* BeTe (F-43m), +1% uniaxial strain along [111]: PBEsol volume per atom 22.2 Å³/atom
* magnesium calcium oxide (MgCaO2) (R-3m, No. 166): PBE theoretical band gap 4.06 eV
* 2H-SiC, applied [0001]–[11-20] shear of +2.25%: PBEsol lowest ω_opt(Γ) (< 0 if imaginary) 255.7 cm^-1, directionally averaged lattice thermal conductivity κ_L at 300 K 477.1 W/m·K, basal-plane (⊥ c) lattice thermal conductivity at T = 300 K 497.0 W/m·K, c-axis lattice thermal conductivity at 300 K 437.2 W/m·K, average lattice thermal conductivity of the isotopically pure crystal at 300 K 537.0 W/m·K; vs lab value: unstrained SiC (6H, P63mc): thermal conductivity = 490 W/(m K) (298 K), thermal conductivity = 273 W/(m K) (single crystal, along c, 300 K, semi-insulating); unstrained SiC (hexagonal α, P63mc): thermal conductivity = 490 W/(m K) (single crystal, in the basal plane, 298 K)
* A15 Ta3Au: r2SCAN density 17.39 g cm⁻³, avg. NN distance r_NN 2.681 angstrom, lattice parameter a 5.208 angstrom, mean Ta-site bond distance (CN = 14) 3.027 angstrom; vs lab value: a = 5.22 Å (diffraction)